Calculations on the (110) Sc5Ir4Pd surface (P4/mmm, tetragonal) (6.7 Å thick film) with HSE yield a theoretical band gap of 0.00 eV.
With HSE03, we obtain for the (10-10) surface of Ca2PdAl3 (P63/mmc) (9.7 Å film) a theoretical band gap of 0.00 eV.
With HISS, we obtain for the (001) Ta2Pt4Ni3 surface (C2/m, monoclinic) (15.1 Å thick film) a theoretical band gap of 0.00 eV.
Calculations on the (001) LiInSi2O6 surface (C2/c, monoclinic) (5.1 Å thick film) with HSE yield a theoretical band gap of 2.93 eV.
With MVS, we obtain for the (100) Li3NbO4 surface (I4/mmm, tetragonal) (10.2 Å thick film) a theoretical band gap of 2.08 eV.
With HSE, we obtain for the (110) Sc5Ag4In surface (P4/mmm, tetragonal) (4.8 Å thick film) a theoretical band gap of 0.00 eV.
With HSE, we obtain for the (110) WPd3Cu2 surface (P4/mmm, tetragonal) (5.9 Å thick film) a theoretical band gap of 0.00 eV.
With HSEsol, we obtain for a slab model of the (010) surface of LaCo2Zn5 (thickness ≈ 7 Å, indices referred to the ordered cell, Ag substituted for the outermost Zn) a theoretical band gap of 0.00 eV.
Calculations on Ru2Ag3Cu3 (C2/m, monoclinic) with HSE yield a theoretical band gap of 0.00 eV.
With GGA-PBEsol, we obtain for IrAg2NiAl4 (Fmm2, orthorhombic) a theoretical band gap of 0.00 eV.
With LDA, we obtain for the (10-10) SrZnO2 surface (P3_121, trigonal) (11.4 Å thick film) a theoretical band gap of 2.20 eV. Experiment gives SrZnO2 (Pnma) a band gap of 3.95 eV (nanostructure, optical absorption edge).
Calculations on TiTaNbMo6 (P312, trigonal) with r²SCAN yield a theoretical band gap of 0.00 eV.
Calculations on a slab model of the (11-20) surface of InAu2SbBi2 (thickness ≈ 9 Å, indices referred to the ordered cell, Sn substituted for the outermost In) with GGA-PBEsol yield a theoretical band gap of 0.00 eV.
Calculations on the (010) K2SrCd2O4 surface (C2/m, monoclinic) (7.4 Å thick film) with HISS yield a theoretical band gap of 3.44 eV.
With r²SCAN, we obtain for the (100) Mn3B4 surface (Immm, orthorhombic) (7.3 Å thick film) a theoretical band gap of 0.00 eV. As measured, bulk Mn3B4 (Immm) has a band gap of 0 eV (metallic, no gap).
With HSE, we obtain for the (11-20) surface of Mo3MnAl2C2 (P3m1) (7.4 Å film) a theoretical band gap of 0.00 eV.
Calculations on K3Au3As2 (R-3m) with sX-LDA yield a theoretical band gap of 1.53 eV.
With HSE, we obtain for Li3BiO4 (Fmmm) a theoretical band gap of 2.50 eV.
With HSE, we obtain for the (110) L10 VRh surface (9.5 Å thick film) a theoretical band gap of 0.00 eV.
Calculations on Zr4Ir3Co (Pm, monoclinic) with HSEsol yield a theoretical band gap of 0.00 eV.
Calculations on SrFeO6I (P312, trigonal) with HSE (remark: not the ground state) yield a theoretical band gap of 3.12 eV.
Calculations on the (101) Rb4SSe surface (P4/mmm, tetragonal) (4.5 Å thick film) with r²SCAN+D3(BJ) yield a theoretical band gap of 2.11 eV.
With vdW-DF, we obtain for MgCdZn2Si2O8 (Pm) a theoretical band gap of 2.58 eV.
Calculations on the (110) surface of FrInO2 (I-42d) (15.7 Å film) with r²SCAN+rVV10 yield a theoretical band gap of 1.73 eV.
Calculations on the (110) Fe8Si surface (I4/mmm, tetragonal) (10.3 Å thick film) with HSE yield a theoretical band gap of 0.00 eV.
Calculations on the (100) surface of YbMn2Ge2 (I4/mmm) (7.8 Å film) with HSE yield a theoretical band gap of 0.00 eV.
With LDA, we obtain for Y3RhIn2Al3 (P-62m, hexagonal) a theoretical band gap of 0.00 eV.
Calculations on TaNbIn (I4mm, tetragonal) with HSE yield a theoretical band gap of 0.00 eV.
With HSE, we obtain for the (11-20) YAgAl4Ge2 surface (R-3m, rhombohedral) (8.4 Å thick film) a theoretical band gap of 0.00 eV.
With HSE06+D3(BJ), we obtain for Y2OIBr (C2/m, monoclinic) a theoretical band gap of 0.48 eV.
With HSEsol, we obtain for Nb2Pt2Ag5Pd3 (Cm, monoclinic) a theoretical band gap of 0.00 eV.
With GW (G0W0 from r²SCAN), we obtain for the (11-20) RbLaSe2 surface (R-3m, rhombohedral) (8.8 Å thick film) a theoretical band gap of 4.33 eV.